Computed values

Q: What does r2SCAN+U give for monoclinic iron ruthenium oxide FeRuO4 in P2_1/c?
A: The calculated min. direct gap is 0.47 eV.

Task: estimate the r2SCAN result for LiFePt2 in Cmmm.
Answer: formation enthalpy -0.52 eV atom⁻¹

Task: estimate the r2SCAN+rVV10 result for cubic rubidium silver palladium fluoride RbAgPdF6 in F-43m.
Answer: total magnetic moment per atom 0.00 μ_B/atom

Q: What does r2SCAN give for cubic iron oxide Fe5O8 in F-43m?
A: The maximum local magnetic moment is 3.67 Bohr magnetons, the volume magnetization μ_0M is 0.00 T and the abs((N_↑ − N_↓)/(N_↑ + N_↓)) at E_F is 0.0 %.

Q: What does DD-r2SCANH with spin-orbit coupling give for tetragonal Cs2O4Sr in I-42d?
A: The DD-r2SCANH minimum direct gap minus fundamental gap is 0.18 eV.

Q: What does r2SCAN+rVV10 give for monoclinic copper gallium oxide CuGaO3 in C2/m?
A: The formation enthalpy is -1.33 eV atom⁻¹.

Q: What does HSE06 give for tetragonal barium tin tungsten nitride BaSnWN4 in I-4?
A: The average volume per atom is 19.8 Å³/atom.

Q: What does r2SCAN give for monoclinic sodium manganese fluoride NaMnF4 in P2_1/c?
A: The D_calc is 3.55 g/cc and the cohesive energy of the solid is 4.26 eV atom⁻¹.

Task: estimate the r2SCAN result for tetragonal manganese nitride Mn2N in P4/nmm.
Answer: maximum local magnetic moment 3.39 Bohr magnetons, volume magnetization μ_0M 0.00 T, abs((N_↑ − N_↓)/(N_↑ + N_↓)) at E_F 0.0 % and energy change from FM to the most stable non-FM ordering -303.7 meV per magnetic atom
As measured, Mn2N (orthorhombic, Pbcn) has an ordered moment of 1.6 μB (for Mn, 120 K).

Q: What does PBE give for tetragonal silver copper chloride AgCuCl2 in I-42d?
A: The D_calc is 4.28 g/cc, the E_hull (compound itself excluded from the hull) is 24 meV/atom and the cohesive energy of the solid is 2.67 eV atom⁻¹.

Task: estimate the HSE06 result for TlBaBr3 in Pnma.
Answer: calculated energy band gap 3.62 eV

Task: estimate the HSE06 with spin-orbit coupling result for LuHfNbO6 in P-1.
Answer: E_g,dir − E_g (HSE06+SOC) 0.03 eV and decrease in the HSE06 bandgap on including SOC 0.01 eV

Q: What does r2SCAN give for perovskite BaZrS3 in Pnma?
A: The D_calc is 4.29 g/cc, the E_hull (compound itself excluded from the hull) is -26 meV/atom and the cohesive energy of the solid is 5.46 eV atom⁻¹.

Q: What does r2SCAN give for ZnSO4 in F-43m?
A: The average volume per atom is 19.7 Å³/atom.
As measured, ZnSO4 (Pnma) has a volume of 11.48 Å³/atom (diffraction).

Q: What does r2SCAN give for Li3SnP2 in P-3m1?
A: The formation enthalpy is -0.43 eV atom⁻¹.

Q: What does optB86b-vdW give for rhombohedral lithium platinum iodide Li2PtI6 in R-3?
A: The average volume per atom is 31.4 Å³/atom.

Q: What does HSE06 give for monoclinic BaC2O5 in C2/c?
A: The calculated energy band gap is 6.81 eV.

Task: estimate the r2SCAN result for FeAs4 in C2/m.
Answer: formation enthalpy -0.07 eV atom⁻¹

Q: What does HSE06 give for trigonal B2F2O3Pb in P31m?
A: The calculated min. direct gap is 6.94 eV.

Task: estimate the r2SCAN+rVV10 result for triclinic bismuth aluminum selenide BiAl4Se5 in P1.
Answer: calculated energy band gap 1.14 eV

Task: estimate the HSE06 result for tetragonal BaFKSe in P4/nmm.
Answer: calculated energy band gap 3.29 eV

Task: estimate the r2SCAN+U, with Eu²⁺ and U = 5 eV result for α-B2EuO4.
Answer: lowest empty 4f level in r2SCAN+U 13.6 eV and position of the highest occupied 4f level (r2SCAN+U) 3.0 eV

Q: What does r2SCAN give for hexagonal barium tantalum sulfide BaTaS3 in P6_3/mmc?
A: The formation enthalpy is -1.75 eV atom⁻¹.

Q: What does r2SCAN+U give for monoclinic strontium cobalt oxide SrCo3O6 in Cm?
A: The calculated energy band gap is 1.58 eV.